First-principles data

## Cu2MgSnTe4 (space group I-42m), temperature: 600, carriers: holes, doping: 19
strained cells' stresses (r²SCAN+rVV10) results
longitudinal modulus CL as entered in AMSET: 76 GPa

## FePt2 (space group I4/mmm), double counting: fixed, kelvin: 600, wavelength: 800
r²SCAN+DMFT at 600 K with a fixed double counting, paramagnetic, from the conductivity under 0.5 eV results
DMFT plasma frequency from the optical conductivity below 0.5 eV: 6.23 eV

## Rh4ZnSi2 (space group I4/mmm)
DFT (r2SCAN) results
net magnetic moment μ: 0.0 μB per atom

## ilmenite-type MgGeO3 (space group R-3)
HSE06 with spin-orbit coupling where it matters, over all directions results
CBM effective mass: 0.36 m_e

## In7GaO12 (space group C2/c)
DFT (r2SCAN) results
maximum directional lattice thermal conductivity at 300 K from the Boltzmann transport equation with r2SCAN: 9.63 W/(m·K)

## Cd3ZnSe4 (space group P-43m)
hybrid DFT (HSE06) results
computed energy band gap: 1.6 eV

## alpha-Zn3V2O8
r²SCANh results
ε(0): 13

## Ca3MoO6 (space group P21/c)
hybrid DFT (HSE06) results
remark: without LO-TO splitting
highest-frequency Γ mode without LO–TO splitting: 804 cm^-1

## Ba3Mn2RuO9 (space group R3m)
r²SCAN+U results
computed smallest direct gap: 0.49 eV

## La2Ni4CuSb3 (space group P-4m2), (102) surface, no spin
DFT (r2SCAN) results
surface energy: 1.1 J/m²

## Sr3Y2Ge3O12 garnet
hybrid DFT (HSE06) results
average volume per atom: 14 A^3/atom

## Na5Zr2F13 (space group C2/m)
DFT (r2SCAN) results
ΔHf: -3.6 eV per atom

## Sc2Ti2O7 (space group C2/m), gap: HSE06, wavelength: 589, thickness: 500
r²SCAN with independent particles and HSE06's gap, where absorption reaches 1 per μm results
remark: by direct transitions alone, 0.16 eV above the indirect gap
optical absorption edge taken at α = 1 μm⁻¹: 5.67 eV

## NaTbO2 (space group I41/amd), (100) surface
DFT (r2SCAN) results
surface energy: 0.8 J/m²

## In3GaO6 (space group Ia-3)
DFT (r2SCAN) results
r2SCAN-calculated ε_inf: 4.26

## NiZnAl4 (space group I4/mcm)
DFT (r2SCAN) results
average volume per atom: 15 A^3/atom

## Cd5Te4S (space group P3m1)
a fit to the RPA's screening (on r²SCAN's bands) results
range-separation parameter μ: 1.14 Å⁻¹

## rhombohedral Sb2Se3
r²SCAN+D4 results
compression modulus: 33 GPa
expt.: Sb2Se3 (Pnma): bulk modulus 32.7 GPa (powder, pressure-volume equation of state)

## fluorite-type PtSn2(2 1 1) surface
DFT (r2SCAN) results
surface energy: 0.7 J/m²

## Cu3BSe4 (space group I-42m)
DFT (r2SCAN) results
average volume per atom: 19 A^3/atom

## Cu2MnS3 (space group Fdd2)
r²SCAN, for the best-conducting or the mean polarisation results
ħω_p of the lowest plasmon (most conductive polarisation or polarisation average): 1.72 eV

## Li2SbF5 (space group Cm)
optB86b-vdW results
ΔHf: -2.7 eV per atom

## Sr2Rh3Sn (space group R-3m)
DFT (r2SCAN) results
ΔHf: -0.5 eV per atom

## Ge3Te4 (space group R-3m)
Boltzmann equation in r²SCAN+rVV10 results
remark: without scattering by electrons; metallic, and in good metals electrons carry most of the heat; the lattice part leaves out scattering by electrons, so may be too high
electronic thermal conductivity at 300 K from the Wiedemann–Franz law (r2SCAN): 10.00 W/(m·K)
maximum-to-minimum directional phonon thermal conductivity ratio at 300 K from vdW-corrected r²SCAN: 4.3
lowest directional κL at 300 K (r2SCAN, phonon BTE): 0.56 W/(m·K)

## La2Pd3Cu2 (space group Cmcm)
DFT (r2SCAN) results
G: 19 GPa
Young modulus: 54 GPa

## Zr2AlC MAX phase (space group P63/mmc), (20-21) surface
DFT (r2SCAN) results
surface energy: 1.8 J/m²

## YCu2Si2 (space group I4/mmm)
DFT-PBEsol results
net magnetic moment μ: 0.0 μB per atom

## Zr2Fe3Ge (space group P63/mmc)
DFT (r2SCAN) results
calculated density: 7.75 g/cm3
decomposition energy ΔEd (compound minus competing phases): 40 meV/atom
cohesive energy Ec: 5.27 eV per atom
electronic DOS g(EF): 0.45 per eV per atom

## PbLa2S4 (space group I-42d)
perturbation theory (r²SCAN) results
ε∞ used in AMSET: 8.3

## cubic BaSnO3 (space group Pm-3m)
an optimally tuned hybrid (PBE-based, with a spin-orbit correction) results
computed Eg^dir − Eg (optimally tuned hybrid): 0.38 eV

## GdV2O4 (space group I41/amd)
Boltzmann equation in r²SCAN results
remark: without scattering by electrons or spins
r2SCAN anisotropy ratio (max/min) of the lattice thermal conductivity κL at 300 K: 1.26
κ_lat along the lowest-conductivity axis (T = 300 K, r²SCAN): 5.99 W/(m·K)
directionally averaged lattice thermal conductivity κL at 300 K from the r2SCAN phonon BTE: 7.03 W/(m·K)

## HfTi2Ge (space group Cmcm)
DFT (r2SCAN) results
calculated density: 8.08 g/cm3
decomposition energy ΔEd (compound minus competing phases): 55 meV/atom
cohesive energy Ec: 5.41 eV per atom
electronic DOS g(EF): 0.85 per eV per atom